Computed values

Ta8Mo [I4/mmm]
functional: r2SCAN
energy of formation: -0.04 eV/atom

rhombohedral Rb₆US₆ [R-3]
functional: r2SCAN+rVV10
electron density of states mass: 30 m_e
effective density of conduction states at 300 K: 4.1e+21 per cm³
distance to the next conduction band: 0.34 eV
hole mass: 3.8 m_e
hole density of states mass: 9.4 m_e
effective density of valence states at 300 K: 7.3e+20 per cm³

monoclinic CaReO₄I [C2/m]
functional: r2SCAN + SOC
valence spin splitting: 0.00 meV
valence spin splitting coefficient α: 0.00 eV Å
conduction spin splitting: 0.00 meV
conduction spin splitting coefficient α: 0.00 eV Å

monoclinic Sm₃IrO₇ [Pm]
functional: HSE06
remark: 4f levels left out
calculated least direct gap: 1.58 eV

orthorhombic BaGdCuSeS₂ [Cmcm]
functional: r2SCAN+rVV10
Neel temperature: 1.4 K
mean field temperature: 3.8 K
Curie Weiss temperature: -4.9 K
magnon bandwidth: 0.28 meV
fastest magnon speed: 0.15 km/s

Ra2Cu2PaSe5 [C2/m]
functional: r2SCAN+rVV10
mean Bader charge (Ra): 1.48 e
mean Bader charge (Cu): 0.34 e
mean Bader charge (Pa): 2.01 e
mean Bader charge (Se): -1.13 e

BaCaTa2O7 [Immm]
functional: r2SCAN shifted to the HSE06 gap
onset of direct absorption at 1 per μm: 4.80 eV
calculated onset above band gap: 0.94 eV
onset of direct absorption at 10 per μm: 5.16 eV
direct absorption at 589 nm: 0.00 per μm
efficiency of an ideal solar cell 0.5 μm thick by direct absorption: 0.0 %

tetragonal Ti₃TaIr₁₂ [P4/mmm]
functional: r2SCAN
permittivity at 633 nm (ε1): 29
permittivity at 633 nm (ε2): 32

monoclinic Rb₂ReBr₄F₂ [C2/m]
functional: r2SCAN+rVV10
electrons per atom (filled shells, Rb 4p): 6.0
band centre from the valence band top (filled shells, Rb 4p): -10.05 eV
electrons per atom (filled shells, Re 5d): 4.9
band centre from the valence band top (filled shells, Re 5d): -3.06 eV
electrons per atom (filled shells, Br 4p): 5.4
band centre from the valence band top (filled shells, Br 4p): -2.55 eV

orthorhombic Ti₃AgZn₄ [Pmmm]
functional: r2SCAN
energy of formation: -0.14 eV/atom

monoclinic Cr₂V₄O₁₃ [P2₁/c]
functional: r2SCAN+U
volume: 14.5 Å³/atom
experimental value: volume 14.33 Å³/atom (298 K, diffraction)

monoclinic PbGe₂Cl₆ [C2/c]
functional: r2SCAN+rVV10
energy above hull: 66 meV/atom
cohesive energy: 3.19 eV/atom
density: 3.83 g/cm³
formation energy with spin-orbit coupling: -1.031 eV/atom

rhombohedral Li₃Np₃TiS₈ [R-3m]
functional: r2SCAN
nearest neighbours (Ti–S): 2.50 Å
nearest neighbours (Li–S): 2.70 Å
nearest neighbours (Np–S): 2.76 Å

orthorhombic Na₂FeSe₂ [Ibam]
functional: r2SCAN shifted to the HSE06 gap
refractive index at 589 nm (along a): 2.39
refractive index at 589 nm (along b): 2.32
refractive index at 589 nm (along c): 3.65

tetragonal YIrGaAl₄ [P4/mmm]
functional: r2SCAN
mean interband ε2 from 800 to 2500 nm: 23

rhombohedral SrFeF₆ [R-3m]
functional: r2SCAN+U
density: 4.26 g/cm³